Calculated properties

delafossite silver aluminium oxide [R-3m], uniaxial strain ε = -2.25% along [1-100] by r2SCAN → volume 10.8 Å^3/atom [expt.: unstrained AgAlO2 (P63/mmc): volume = 11.09 Å³/atom (diffraction)]
intermetallic Ti3CoIr2Al6 [Cmmm] by PET-OMat-S (machine-learned potential) → heat of formation -0.60 eV per atom
NbRu2Al [Fm-3m], +1.5% uniaxial strain along [111] by MS1 → theoretical band-gap energy 0.00 eV
CdGe3I8 [R-3m] by LDA → incompressibility 19 GPa
HfCa6Se7S [I4mm] by DD-RSH-CAM → theoretical band-gap energy 3.38 eV
AlBN2 [P-4m2], biaxially strained by +1.5% in the (110) plane, cell otherwise fixed by LDA → total energy per atom referenced to zero strain 7.101 meV per atom, average in-plane stress (σ_xx + σ_yy)/2 (tensile > 0) 9.309 GPa
GaAl2InP2Sb2 [Pm] by LDA → volume 25.0 Å^3/atom
ZrSnSe4 (zirconium tin selenide) [C2/m] by r2SCAN-L (remark: doubtful: it includes the strain energy of another functional's geometry) → heat of formation -0.89 eV per atom
Sc2YN3 (scandium yttrium nitride) [Immm] by r2SCAN (remark: doubtful) → conduction-band effective mass 0.23 m_e
AgYSeS [P3m1] by r2SCAN+SOC → heat of formation -1.50 eV per atom
Ti2SnS5Te [P1] by SOGGA → theoretical band-gap energy 0.00 eV
YCuS2 (yttrium copper sulfide) [P-42_1m] by CAM-B3LYP+SOC → volume 21.0 Å^3/atom [expt.: YCuS2 (Pnma): volume = 21.06 Å³/atom (diffraction)]
Sn2HfS4Se2 [P-3m1] by rVV10 (remark: without LO-TO splitting) → highest optical phonon frequency at Γ 313 cm^-1
Cd5ZnSeS3Te2 [Cm], -3% biaxial strain in the (010) plane, other dimensions held by PBEsol → lowest zone-centre optic mode frequency (negative when imaginary) 23.24 cm^-1
PbSnSi2O8 [Cmm2] by LDA → heat of formation -2.25 eV per atom
cesium hydrogen fluoride (CsHF2) [R-3m] by PBEsol → polycrystalline shear modulus in the Voigt-Reuss-Hill approximation 2.60 GPa, modulus of elasticity (Hill average) 7.43 GPa, single-crystal elastic constant C11 23.01 GPa, single-crystal elastic constant C12 13.44 GPa, single-crystal elastic constant C13 14.22 GPa
stibnite Sb2S3 [Pnma], +3% biaxial strain in the (001) plane by PET-OMat-S+D3(BJ) (machine-learned potential) → volume 24.3 Å^3/atom [expt.: unstrained Sb2S3 (Pnma): volume = 24.37 Å³/atom (diffraction)]
Sn3Ge2C [I-4m2], uniaxial strain ε = -2% along [001] by PET-OMAD-S (machine-learned potential) → lowest zone-centre optic mode frequency (negative when imaginary) 43.05 cm^-1
Mg2Cd4ZnS7 (magnesium cadmium zinc sulfide) [R3m] by r2SCAN → D_calc 3.938 g/cm3, average nearest-neighbour interatomic distance 2.458 Å, a-axis length 4.058 Å, c 69.91 Å, average S-site bond length (4 nearest neighbors) 2.491 Å
W5MoAl2 [P-4m2] by optB88-vdW → D(E) averaged from about 0.2 eV below to about 0.2 eV above E_F 0.444 states/eV per atom
LiAg3Sr4As4 (lithium silver strontium arsenide) [I-42m] by r2SCAN → conduction-band effective mass 0.09 m_e
VPdSi2 [P4/mmm] by PBEsol (remark: doubtful: the cell is unstable against strain in DFT) → single-crystal elastic constant C11 183.4 GPa, single-crystal elastic constant C12 206.9 GPa, single-crystal elastic constant C13 139.8 GPa, single-crystal elastic constant C33 272.9 GPa, single-crystal elastic constant C44 18.10 GPa
VTaC (vanadium tantalum carbide) [P2_1/m] by PBEsol → lowest zone-centre optic mode frequency (negative when imaginary) 142.4 cm^-1, EPC constant λ 0.178, 300 K electron mean free path 10.19 nm
Ag2PdS2 [Cmc21] by HSEsol → theoretical smallest valence-to-conduction band gap at the same k-point 1.264 eV, hole effective mass m_h* harmonically averaged over directions 0.669 m_e
KTlLi3I5 (potassium thallium lithium iodide) [Cm] by HSE06 → volume 35.2 Å^3/atom
Ga4In2P3Sb3 [P3m1] by PET-OMat-S (machine-learned potential) → lowest zone-centre optic mode frequency (negative when imaginary) 28.78 cm^-1
strontium hexafluoroplumbate(IV) (SrPbF6) [Fm-3m] by r2SCAN → conduction-band effective mass 0.99 m_e
Ca2PdO4 (calcium palladium oxide) [Cmmm] by LDA → theoretical band-gap energy 1.01 eV
Al2Se2Te [I41md] by PBEsol (remark: doubtful) → hole effective mass m_h* harmonically averaged over directions 0.524 m_e
intermetallic CoCu8 [I4/mmm] by r2SCAN+rVV10 → D(E) averaged from about 0.2 eV below to about 0.2 eV above E_F 0.335 states/eV per atom, electron spin polarization in an energy window around E_F -9.41 %, largest single-site spin moment (m_max) 1.849 Bohr magnetons
K2SeS [P63mc] by r2SCAN+D3(BJ)-ATM → volume 31.2 Å^3/atom
YSc5WO12 (yttrium scandium tungsten oxide) [P1] by r2SCAN → a-axis length 6.060 Å, b-axis lattice constant 6.154 Å, c 6.220 Å, D_calc 5.148 g/cm3, average nearest-neighbour interatomic distance 2.005 Å, smallest first-neighbour distance of oxygen 1.902 Å